Formula & Symmetry & Case & expt. & Functional & Mean atomic volume [Å³/atom] \\
\hline
ordered Mg0.8Zn0.2O & I4/m & - & - & r²SCAN & 9.4 \\
PtCu2 & P-3m1 & - & - & r²SCAN & 13.0 \\
CaLaNi2 & Amm2 & - & - & r²SCAN & 22.3 \\
Ba4ZnSi3 & Pmm2 & - & - & r²SCAN & 33.2 \\
Ag5Cr2F12 & C2/m & - & - & r²SCAN+U & 14.3 \\
PrTl7 & Fm-3m & no spin & - & r²SCAN & 29.0 \\
Ti5Ge3 & P63/mcm & - & volume = 16.06 Å³/atom (diffraction) & r²SCAN & 16.0 \\
Ni4Ir3 & I4/mmm & - & - & r²SCAN & 12.3 \\
Zn3Al2S6 & R3 & - & - & HSE06 & 21.1 \\
Ti3NbAl2C2 & P3m1 & - & - & r²SCAN & 14.0 \\
Ni6SiB & P4/mmm & - & - & r²SCAN & 9.8 \\
CaAgF3 & R3c & - & - & r²SCAN & 15.5 \\
ordered W0.75Mo0.25S2 & P-6m2 & - & - & r²SCAN+rVV10 & 18.1 \\
stoiberite (Cu5V2O10) & - & - & volume = 11.50 Å³/atom (diffraction) & r²SCAN+U & 11.7 \\
HgNb2O6 & C2/m & - & - & r²SCAN & 13.6 \\
MgSn2O5 & Cmcm & - & - & HSE06 & 12.9 \\
Pt5Ga2Al & Pbam & - & - & r²SCAN & 14.8 \\
Nd5Co2O12 & C2/m & - & - & HSE06 & 13.8 \\
MnNi5 & Cmmm & - & - & r²SCAN & 11.0 \\
CoNiSi4 & R-3m & - & - & r²SCAN & 12.7 \\
aluminum sulfide & Cc & - & - & r²SCAN+rVV10 & 21.4 \\
strontium selenate & I41/a & - & SrSeO4 (P21/c): volume = 14.52 Å³/atom (diffraction) & r²SCAN & 13.9 \\
BaAu2SiSe4 & I222 & - & - & r²SCAN & 27.8 \\
BaBi2W4O16 & C2/c & - & - & r²SCAN+rVV10 & 14.0 \\
Co13Ni2 & P-1 & - & - & r²SCAN & 10.9 \\
DyCrO3 & Pnma & - & volume = 11.01 Å³/atom (diffraction) & r²SCAN+U & 10.9 \\
Ta3GaSi & Cmmm & - & - & r²SCAN & 16.0 \\
GeSiS4 & I-4 & - & - & r²SCAN & 23.3 \\
Fe2CoAl & Immm & - & - & r²SCAN & 11.9 \\
AgMnF6 & P-1 & - & - & r²SCAN & 12.7 \\
Sc2Mn12GaGe11 & P-6m2 & - & - & r²SCAN & 14.2 \\
Ru2FeSi & Fm-3m & - & - & r²SCAN & 12.7 \\